DFT results

As measured, SrSnO3 (Pnma) at ambient pressure has a volume of 13.07 Å³/atom (diffraction).
Task: estimate the r2SCAN result for cubic SrSnO3 [Pm-3m] (at 10 GPa).
Answer: volume 13 Å³ per atom

Q: What does GFN1-xTB (tight binding) give for In3P2As [P3m1, trigonal]?
A: The volume is 27 Å³ per atom.

Task: estimate the PET-MAD-S 1.6 (machine-learned potential) result for Cd2ZnN2 [I4/mmm, tetragonal].
Answer: volume 14 Å³ per atom

In the lab, unstrained BP (F-43m) shows a volume of 11.68 Å³/atom (diffraction).
Q: What does r2SCAN give for c-boron phosphide (+3% uniaxial strain along [111])?
A: The volume is 12 Å³ per atom.

Task: estimate the MACE-MPA-0+D3(BJ) (machine-learned potential) result for Ga3AlO6 [Cm, monoclinic].
Answer: volume 10 Å³ per atom

Task: estimate the PBEsol result for CoPt2NiGe4 [Pm, monoclinic].
Answer: volume 15 Å³ per atom

Task: estimate the PBEsol result for In3GaAl4O12 [R3, rhombohedral] (at 20 GPa).
Answer: volume 9 Å³ per atom

Task: estimate the PBE result for W3Ru3AlSi2 [P-62m] (at 2 GPa).
Answer: volume 14 Å³ per atom

Experiment gives unstrained NiSi2 (Fm-3m) a volume of 13.17 Å³/atom (diffraction).
Task: estimate the RPBE result for fluorite-type nickel disilicide (+2.4% uniaxial strain along [001]).
Answer: volume 14 Å³ per atom

Q: What does PBE give for LaErPAs [R3m, rhombohedral] (+1% uniaxial strain along [0001])?
A: The volume is 26 Å³ per atom.

Q: What does r2SCAN give for CoNiSi2 [Pmn21, orthorhombic]?
A: The volume is 12 Å³ per atom.

Task: estimate the PBE result for Cu4OS [P-43m, cubic].
Answer: volume 16 Å³ per atom

Experiment gives unstrained TaN (P-62m) a volume of 11.34 Å³/atom (diffraction).
Task: estimate the PBE result for tantalum nitride [P-62m, hexagonal] (-0.75% biaxial strain in the (10-10) plane).
Answer: volume 11 Å³ per atom

In the lab, TaVO5 (Pnma) at ambient pressure shows a volume of 16.19 Å³/atom (diffraction).
Q: What does PBEsol give for TaVO5 [Pm, monoclinic] (at 1.5 GPa)?
A: The volume is 12 Å³ per atom.

Q: What does WC give for ZnIn [Pm-3m, cubic]?
A: The volume is 20 Å³ per atom.

Task: estimate the WC result for HfLu [P-6m2].
Answer: volume 24 Å³ per atom

Task: estimate the PBEsol result for NaCdSb [Pnma] (+2.4% biaxial strain in the (100) plane).
Answer: volume 27 Å³ per atom

Q: What does PET-OMAD-S+D3(BJ) (machine-learned potential) give for Sn2S3Se [P3m1, trigonal]?
A: The volume is 22 Å³ per atom.

Q: What does PBE give for PbCdTe2 [P3m1, trigonal]?
A: The volume is 42 Å³ per atom.

Q: What does PET-MAD-S 1.6 (machine-learned potential) give for GaAl3N4 [Pm] (-2% uniaxial strain along [100])?
A: The volume is 11 Å³ per atom.

Q: What does SevenNet-0 (machine-learned potential) give for In4PAsSb2 [R3m, rhombohedral] (-1% biaxial strain in the (0001) plane)?
A: The volume is 32 Å³ per atom.

When unstrained Al2O3 (C2/m) is measured, the volume is 9.37 Å³/atom (diffraction).
Q: What does PBE give for theta-alumina (+1.6% biaxial strain in the (001) plane)?
A: The volume is 10 Å³ per atom.

Q: What does PET-OMat-S (machine-learned potential) give for Hf2ZrMoN4 [P3m1] (+2% biaxial strain in the (0001) plane)?
A: The volume is 12 Å³ per atom.

As measured, In2O3 (R-3c) at ambient pressure has a volume of 12.61 Å³/atom (diffraction).
Q: What does PBEsol give for In2O3 [R-3c] (at 15 GPa)?
A: The volume is 12 Å³ per atom.